Computed values

Within r2SCAN, LiO2 in P42/mnm, tetragonal is found to have a mean density of states in a window of roughly ±0.2 eV centred on E_F of 0.880 states/eV per atom and a ΔE relative to Pnnm of 205.7 meV per atom.
Ge3Zn2 in C2/m, monoclinic was studied in HSE06, where its mean density of states in a window of roughly ±0.2 eV centred on E_F equals 0.326 states/eV per atom.
Within MS1, fluorite-type PtSn2 in Fm-3m, cubic is found to have a mean density of states in a window of roughly ±0.2 eV centred on E_F of 0.317 states/eV per atom and an average Fermi velocity of 9.056 10⁵ m/s.
LuRu2GaC in Cmcm was studied in HSE06, where its mean density of states in a window of roughly ±0.2 eV centred on E_F equals 0.339 states/eV per atom.
LaPbRuSi in P21/m, monoclinic was studied in LDA, where its mean density of states in a window of roughly ±0.2 eV centred on E_F equals 0.437 states/eV per atom.
Experiment gives unstrained Fe3Ga (Fm-3m) an ordered moment of 1.5 μB (for Fe, 298 K, site A). Within PBEsol, D019 Fe3Ga (uniaxial [0001] strain of -2%) is found to have a mean density of states in a window of roughly ±0.2 eV centred on E_F of 0.765 states/eV per atom, an electron spin polarization in an energy window around E_F of 19.25 %, a largest local spin magnetic moment μ_spin of 2.078 μ_B, a MCA energy (positive for easy-axis anisotropy) of -0.169 meV per atom, a magnetocrystalline anisotropy constant K (K > 0 for an easy axis) of -2.365 MJ/m³ and an orbital magnetic moment of the most magnetic element of 0.049 μ_B.
Within PBEsol, Al5W in R32, rhombohedral ((10-10)-plane biaxial strain: +2%, cell clamped out of plane) is found to have a mean density of states in a window of roughly ±0.2 eV centred on E_F of 0.277 states/eV per atom, an energy difference ΔE with respect to the unstrained lattice of 11.90 meV per atom and an average in-plane stress (σ_xx + σ_yy)/2 (tensile > 0) of 6.171 GPa.
As measured, Co2SnTi (Fm-3m) has an ordered moment of 1.03 μB (for Co, Moment per Co). Co2SnTi in P4/mmm, tetragonal was studied in PBEsol+SOC, where its mean density of states in a window of roughly ±0.2 eV centred on E_F equals 0.794 states/eV per atom, its largest local spin magnetic moment μ_spin equals 0.822 μ_B and its largest orbital moment magnitude on any atom equals 0.046 μ_B.